Computed values

HSE06@PBE predicts that zabuyelite (Li2CO3) has a calculated band gap of 7.24 eV. Measurements on Li2CO3 (C2/c) find an optical gap of 7.5 eV (roughly, between 7.1 and 7.6 eV by the onset's assumed shape, at 295 K, by reflection electron energy loss spectroscopy).
PBE0@PBE predicts that the (110) surface of chalcopyrite AgGaS2 in I-42d (8.2 Å film) has a calculated band gap of 3.38 eV. When bulk AgGaS2 (I-42d) is measured, the band gap is 2.7 eV.